Calculated properties

Task: estimate the r²SCAN result for CuAuSn8 intermetallic in C222 (+1.6% biaxial strain in the (010) plane).
Answer: maximum first-shell bond length around gold 2.911 Å and ε⊥ (normal to the (010) plane) -2.546 %

Q: What does PET-OMat-S (machine-learned potential) give for Cd4Pd6SnPb intermetallic in C2/m?
A: The incompressibility is 100 GPa.

Q: What does r2SCAN+D3(BJ) give for the titanium tin niobium sulfide TiSn2NbS8 in P3m1?
A: The density of states within about 0.4 eV of the Fermi energy is 0.265 states/eV per atom, the Voigt–Reuss–Hill shear modulus is 26.43 GPa, the VRH-averaged elastic modulus E is 65.07 GPa, the c11 is 149.3 GPa, the c12 is 35.67 GPa and the c13 is 10.67 GPa.

Q: What does MVS give for the gallium iron carbide Ga4Fe4C in I4/mmm?
A: The calculated band gap is 0.00 eV.

Q: What does GGA-PBEsol give for the chromium vanadium niobium nitride Cr2VNb2N5 in P-1 (P-1 order) (remark: doubtful: the cells may be in different spin or electronic states, so their differences needn't come from the stated change)?
A: The density of states within about 0.4 eV of the Fermi energy is 0.577 states/eV per atom, the spin polarisation of the electronic states near the Fermi level is -0.54 % and the configurational energy (C2/m ordering taken as zero) is 3.542 meV atom⁻¹.

Q: What does optB88-vdW give for MnCo2Al intermetallic in Fm-3m?
A: The E_form is -0.37 eV per atom.
When MnCo2Al (alloy, Pm-3m) is measured, the formation enthalpy is -110.4 kJ/mol, or -0.2861 eV/atom (298 K, high-temperature direct synthesis calorimetry).

Task: estimate the RPA@r2SCAN result for the lead tin sulfide PbSnS2 in P4/mmm.
Answer: E_form -0.58 eV per atom

Q: What does HSE give for UGa3 in P4/mmm (remark: not the ground state)?
A: The calculated band gap is 0.00 eV.
Experiment gives UGa3 (Pm-3m) a band gap of 0 eV (a metal, no gap).

Task: estimate the r²SCAN result for Ni2GeO4 in Fd-3m (+3% uniaxial strain along [110], other dimensions held).
Answer: magnetization M 0.57 μB per atom

Q: What does r²SCAN give for Ag2ZnSiO4 in Pc (+0.5% biaxial strain in the (010) plane)?
A: The atomic volume is 13.0 Å3/atom.
Experiment gives unstrained Ag2ZnSiO4 (Pc) a volume of 12.98 Å³/atom (diffraction).

Task: estimate the HSE result for K3TeO3F3 in R3 (-3% biaxial strain in the (0001) plane).
Answer: atomic volume 17.1 Å3/atom

Task: estimate the r²SCAN result for the cobalt tin arsenide Co5SnAs2 in Immm.
Answer: atomic volume 13.3 Å3/atom

Q: What does rev-vdW-DF2 give for SbTe in P-3m1?
A: The atomic volume is 32.4 Å3/atom.

Task: estimate the GGA-PBEsol result for WCo2Al intermetallic in Fm-3m.
Answer: lowest q = 0 optical phonon frequency ν_opt (minus sign if imaginary) 175.3 cm-1

Q: What does MACE-MPA-0 (machine-learned potential) give for Ti4AuAsN2 in P-6m2?
A: The incompressibility is 168 GPa.

Task: estimate the MACE-MPA-0 (machine-learned potential) result for CuGe2As3 in Cc.
Answer: Voigt–Reuss–Hill shear modulus 19.01 GPa, VRH-averaged elastic modulus E 51.08 GPa, νH 0.344, longitudinal acoustic velocity (polycrystalline average) 3.867 km s⁻¹, aggregate shear-wave velocity VS 1.888 km s⁻¹ and Debye temperature from elastic constants 223.7 K

Q: What does PET-OMat-S (machine-learned potential) give for the lutetium iron silicide LuFeSi in P-62m?
A: The incompressibility is 113 GPa.

Q: What does WC give for ScTa3 intermetallic in Fm-3m?
A: The density of states within about 0.2 eV of the Fermi energy is 1.579 states/eV per atom and the mean magnitude of the group velocity on the Fermi surface is 4.034 10⁵ m/s.

Q: What does SG4 give for carbon diselenide (CSe2) in Cmce (remark: doubtful: it includes the strain energy of another functional's geometry)?
A: The E_form is 0.80 eV per atom.

Q: What does HSE give for Al5P4Sb in R3m (-0.75% uniaxial strain along [0001])?
A: The calculated Eg^dir is 1.444 eV, the E_strain is 0.612 meV atom⁻¹ and the tension-positive uniaxial stress is -1.118 GPa.

Task: estimate the HSE06+BSE result for CH4N2Se in P21212 (at 2 GPa).
Answer: lowest direct exciton binding energy 1.225 eV, lowest optically allowed excitonic transition energy 3.166 eV and refractive index n at 589 nm with electron-hole interaction 2.084

Task: estimate the MACE-MPA-0 (machine-learned potential) result for Mn3NP in Cmcm.
Answer: incompressibility 99 GPa

Q: What does HSE give for TiNiGe in P-62m?
A: The calculated band gap is 0.00 eV.

Q: What does GGA-PBEsol give for Ti5FeZn4 intermetallic in P4/mmm?
A: The mass per unit volume is 6.416 g/cc, the mean nearest-neighbor separation is 2.643 Å, the a-axis lattice constant is 2.986 Å and the average distance from the Ti site to its first coordination shell is 2.742 Å.

Task: estimate the r2SCAN+rVV10 result for V2MoS4Se2 in P3m1.
Answer: magnetization M 0.22 μB per atom

Task: estimate the r²SCAN result for RuRh3Al4 intermetallic in P4/mmm.
Answer: E_form -1.11 eV per atom

Q: What does SevenNet-0+D3(BJ) (machine-learned potential) give for Na2ScBiSe2S2 in P2/m (+1.5% biaxial strain in the (001) plane)?
A: The atomic volume is 23.1 Å3/atom.

Task: estimate the PET-OMat-S (machine-learned potential) result for the hafnium zirconium palladium germanide Hf3ZrPd4Ge4 in Cm.
Answer: atomic volume 17.7 Å3/atom

Task: estimate the PET-OMat-S (machine-learned potential) result for Ti2CrIr2NiGa2 in P-4m2.
Answer: E_form -0.58 eV per atom

Task: estimate the GGA-PBEsol result for Ni3AgCu2Au2 intermetallic in R3m.
Answer: atomic volume 13.1 Å3/atom

Q: What does r2SCAN+rVV10 give for Ta6NiPt in Pm-3?
A: The atomic volume is 16.6 Å3/atom.

Task: estimate the GGA-PBEsol result for PtZr3S6Se2 in R-3m (+1.6% uniaxial strain along [0001]).
Answer: E_strain 1.120 meV atom⁻¹ and tension-positive uniaxial stress 1.063 GPa